First-principles data

formula	symmetry	case	observed	theory	result
FeNi3	I4/mmm	-	FeNi3 (Pm-3m): saturation moment per atom = 1.183 μB (magnetic induction)	GGA-PBE	net spin moment 1.1 Bohr magnetons per atom
hexagonal ReB2	P63/mmc	-1% uniaxial strain along [1-100]	unstrained ReB2 (P63/mmc): a = 2.9, c = 7.478 Å (diffraction); unstrained ReB2 (hexagonal, P63/mmc): density = 12.68 g/cm³ (theoretical density)	GGA-PBEsol	unit cell dimension a 2.875 angstrom; unit-cell parameter c 7.471 angstrom; theoretical density 12.82 g/cm^3; ⟨dNN⟩ 1.949 angstrom; shortest Re–X distance (X in the first shell) 2.226 angstrom; longest center-to-vertex distance in the Re coordination polyhedron 2.249 angstrom
AlSb (aluminium antimonide)	F-43m	+3% biaxial strain in the (110) plane, other dimensions held	unstrained AlSb (F-43m): smallest direct gap = 2.3 eV	HSE06@PBE	calculated lowest direct bandgap 1.324 eV
2H-YCuO2	P63/mmc	at 9 GPa	-	GGA-PBEsol	average electron effective mass 0.76 m0